First-principles data

Formula  Theory  Average volume per atom [A^3/atom]  expt.
hexagonal TaSi<sub>2</sub>  PBE0  14  volume 14.47 Å³/atom (diffraction)